| Compound | Symmetry | Case | Method | Remark | Energy of formation [eV/atom] | measured |
|---|---|---|---|---|---|---|
| PbO-type FeTe | - | isolated sheet, 1L | MACE-MPA-0 (machine-learned potential) | doubtful: it includes the strain energy of another functional's geometry | -0.06 | - |
| L11 CoPt | - | - | DFT-PBE | - | -0.03 | CoPt (P4/mmm): formation enthalpy -25 kJ/mol (thermochemical compilation) |
| NaCuZn₂H₆ | Fm3̄m, no. 225 | - | SCAN | - | 0.29 | - |
| InAlAsP | Pmn21 | - | PET-MAD-S 1.6+D3(BJ) (machine-learned potential) | - | -0.50 | - |
| Ca2NH | P-3m1 | - | PET-OMAD-S (machine-learned potential) | - | -0.82 | - |
| ordered BeGeAs₀.₅P₁.₅ | Pm, no. 6 | - | PET-OMat-S (machine-learned potential) | - | -0.20 | - |
| ZrSeTe | P3m1, no. 156 | - | PBE+D3(BJ) | - | -1.11 | - |
| RuNiGaAl | P4mm, no. 99 | - | PET-OMat-S (machine-learned potential) | - | -0.52 | - |